HSE06@PBE predicts that anatase-type tin(IV) oxide [I4_1/amd] has a computed band gap of 3.32 eV. In experiments on SnO2 (P42/mnm), the band gap is 3.7 eV (n-type).
r2SCAN gives CaCu2O2 [I41/amd] (+1.6% uniaxial strain along [110], other dimensions held) a computed band gap of 1.75 eV.
LDA gives ordered Cd0.75Hg0.25S0.5Se0.5 [Cm] (remark: doubtful: the gap is so narrow that the bands may be crossed or inverted) a computed band gap of 0.13 eV.
PBE0 predicts that Sc2GeSiO7 [Cm] (P = 8 GPa) has a computed band gap of 7.42 eV.
HSE06 predicts that CdPbSSe [R3m] (under biaxial strain of +0.8% in the (0001) plane) has a computed band gap of 1.03 eV.
HSE06@PBE predicts that beta-GaSe [P63/mmc] (+1% biaxial strain in the (0001) plane) has a computed band gap of 1.33 eV. Experimentally, unstrained GaSe (hexagonal, P63/mmc) has a band gap of 2.09 eV.
r2SCAN+rVV10 predicts that Cu2NF [P-4m2] (P = 15 GPa) has a computed band gap of 0.00 eV.
HSE06@PBE predicts that SnZnO2 [P4mm] has a computed band gap of 2.23 eV.
WC predicts that Nb3Mo2CN4 [Amm2] (under biaxial strain of +1.5% in the (001) plane) has a computed band gap of 0.00 eV.
PBE gives Cu3Bi [Fm-3m] a computed band gap of 0.00 eV.
r2SCAN+D3(BJ) predicts that TaWS4 [P-6m2] (+3% biaxial strain in the (0001) plane, other dimensions held) has a computed band gap of 0.00 eV.
PBEsol predicts that ordered Ga0.5Al0.5Sb0.25As0.75 [R3m] (under biaxial strain of +3% in the (11-20) plane) has a computed band gap of 0.00 eV.
HSE06@PBE gives silicon(IV) oxide [Ima2] a computed band gap of 7.44 eV. When SiO2 (amorphous) is measured, the band gap is 8.9 eV (approximate).
GW (G₀W₀@PBE) predicts that InF3 [Pm-3m] has a computed band gap of 7.59 eV. Experiment gives InF3 (R-3c) a band gap of 8.2 eV.
r2SCAN predicts that sodium tetrathioantimonate [I-43m] has a computed band gap of 2.42 eV.
HSE06@PBE gives a two-dimensional (2D) nanosheet of Bi2Te2Se a computed band gap of 1.49 eV.
WC gives Mg5HgSe5Te [P3m1] a computed band gap of 0.58 eV.
HSE06 gives PbS [F-43m] a computed band gap of 1.25 eV. Experimentally, PbS (NaCl type, Fm-3m) has a band gap of 0.42 eV.
PBEsol predicts that ordered W0.5Mo0.5Si2 [P2] (under biaxial strain of -1.6% in the (010) plane) has a computed band gap of 0.00 eV.
PBE predicts that TaSiC2 [P3m1] ((10-10) biaxial strain, ε∥ = +1%, ε⊥ = 0) has a computed band gap of 0.00 eV.
HSE06 predicts that zinc-blende aluminum monophosphide (uniaxial strain ε = +0.75% along [001]) has a computed band gap of 2.29 eV. Experiment gives unstrained AlP (F-43m) a band gap of 2.5 eV.
r2SCAN gives Hf3AlC2 [P63/mmc] (on the lattice of Ta3AlC2) a computed band gap of 0.00 eV.
optB88-vdW predicts that RuNbMo2O10 [P4mm] has a computed band gap of 0.00 eV.
PBEsol gives TiCoAgAl [P4mm] a computed band gap of 0.00 eV.